DFT results

pre-perovskite PbTiO3 in I4/m by DFT (PBEsol) → theoretical band gap E_g 2.24 eV
disilver carbonate in P21/m, +3% biaxial strain in the (100) plane by DFT (PBE) → theoretical band gap E_g 0.45 eV; vs experiment: unstrained Ag2CO3 (monoclinic, P21/m): band gap 2.36 eV (powder, UV-vis diffuse reflectance)
MgZnSe2 in R3m, +3% uniaxial strain along [0001], other dimensions held by HSE06@PBE → theoretical band gap E_g 2.47 eV
In2GaAlO6 in R3 by revTPSS → theoretical band gap E_g 2.21 eV
SnSi3C4 in P3m1 by hybrid DFT (HSE06) → theoretical band gap E_g 1.92 eV
Mo3CrN4 in P-3m1, -1.6% uniaxial strain along [1-100] by DFT (r2SCAN) → theoretical band gap E_g 0.00 eV
LaAlO3 in P3m1 by hybrid DFT (HSE06) → theoretical band gap E_g 3.41 eV; vs experiment: LaAlO3 (perovskite): band gap 5.6 eV (d-state bandgap)
Hf2WMoN4 in C2/m, -1.2% uniaxial strain along [010] by DFT (r2SCAN) → theoretical band gap E_g 0.00 eV